At the PET-MAD-S 1.6 (machine-learned potential) level, orthorhombic LiCs$_{2}$Sb in Cmcm, no. 63 shows a volume of 44 Å³/atom.
At the DFT (r2SCAN) level, tetragonal Rh$_{3}$Hf$_{2}$Y in P4/mmm, no. 123 shows a volume of 18 Å³/atom.
At the r²SCAN+SOC level, rhombohedral Y$_{3}$C$_{2}$ in R-3m, no. 166 shows a volume of 21 Å³/atom.
According to hybrid DFT (HSE06), LaCN2F in Cmcm has a volume of 13 Å³/atom.
At the PET-OMat-S (machine-learned potential) level, monoclinic BiScS$_{2}$ in C2/c, no. 15 shows a volume of 25 Å³/atom.
At the DFT (r2SCAN) level, AgCdGaTe2Se in Cc shows a volume of 30 Å³/atom.
At the r²SCAN+SOC level, BaAu4As2 in C2/m shows a volume of 25 Å³/atom.
According to DFT (r2SCAN), K2LiAgSe2 in P-4m2 has a volume of 25 Å³/atom.
According to r²SCAN+rVV10, PbBi2Te4 in C2/m has a volume of 35 Å³/atom.
At the DFT (PBEsol) level, lacunar spinel V4GeSe8 in F-43m shows a volume of 19 Å³/atom.
At the hybrid DFT (HSE06) level, monoclinic Zn$_{2}$CaRb$_{2}$Se$_{3}$S in Cm, no. 8 shows a volume of 28 Å³/atom.
At the SevenNet-0 (machine-learned potential) level, cubic GaCoRuTa in F-43m, no. 216 shows a volume of 14 Å³/atom.
At the PET-MAD-S 1.6 (machine-learned potential) level, Mg3Hf3Zr in P63/m shows a volume of 22 Å³/atom.
At the r²SCAN+rVV10 level, tetragonal InFrO$_{2}$ in I-42d, no. 122 shows a volume of 21 Å³/atom.
At the WC level, orthorhombic FeZrP in Pnma, no. 62 shows a volume of 14 Å³/atom.
According to hybrid DFT (HSE06), orthorhombic Pb$_{6}$Te$_{3}$SeS$_{2}$ in Pmmm, no. 47 has a volume of 31 Å³/atom.
At the hybrid DFT (HSE06) level, NaAg3ZrSeS3 in R3m shows a volume of 26 Å³/atom.
At the DFT (r2SCAN) level, tetragonal AgPdSb$_{4}$ in P4/mmm, no. 123 shows a volume of 25 Å³/atom.
According to DFT (r2SCAN), BaIrP in Cmce has a volume of 25 Å³/atom.
According to DFT (r2SCAN), orthorhombic Pt$_{4}$RhV$_{3}$ in Amm2, no. 38 has a volume of 14 Å³/atom.
At the DFT-LDA level, rhombohedral Ni$_{3}$IrSc$_{2}$ in R-3m, no. 166 shows a volume of 13 Å³/atom.
According to DFT (PBEsol), triclinic SnFrTe$_{3}$ in P-1, no. 2 (remark: doubtful: it relaxed to a cell whose proportions differ from the given one's by over 8%) has a volume of 42 Å³/atom.
At the SevenNet-l3i5 (machine-learned potential) level, rhombohedral Tl$_{2}$SrBaI$_{6}$ in R3, no. 146 shows a volume of 51 Å³/atom.
At the DFT (PBEsol) level, monoclinic Pt$_{2}$Rh$_{2}$Ti$_{3}$ in C2/m, no. 12 shows a volume of 15 Å³/atom.
According to PET-OMat-S (machine-learned potential), hexagonal InRhU in P-62m, no. 189 (remark: doubtful: it relaxed to a cell whose proportions differ from the given one's by over 8%) has a volume of 21 Å³/atom.
According to MACE-MPA-0 (machine-learned potential), MnSn2 in I4/mcm has a volume of 20 Å³/atom. When it is measured, the volume is 19.94 Å³/atom (157 K, diffraction).
According to DFT (PBEsol), orthorhombic Ga$_{6}$Co$_{5}$ in Immm, no. 71 has a volume of 12 Å³/atom.
At the DFT (r2SCAN) level, HfPd2Au6 in C2/m shows a volume of 17 Å³/atom.
At the PET-MAD-S 1.6 (machine-learned potential) level, monoclinic W$_{3}$Nb$_{4}$ in C2/m, no. 12 shows a volume of 17 Å³/atom.
At the hybrid DFT (HSE06) level, La3PdPt3Ga4 in Imm2 shows a volume of 21 Å³/atom.
At the r²SCAN+rVV10 level, tetragonal GaCoTi$_{2}$ in P4/mmm, no. 123 shows a volume of 14 Å³/atom.
According to r²SCAN+rVV10, tetragonal CoGa$_{3}$Zr$_{8}$ in P422, no. 89 has a volume of 20 Å³/atom.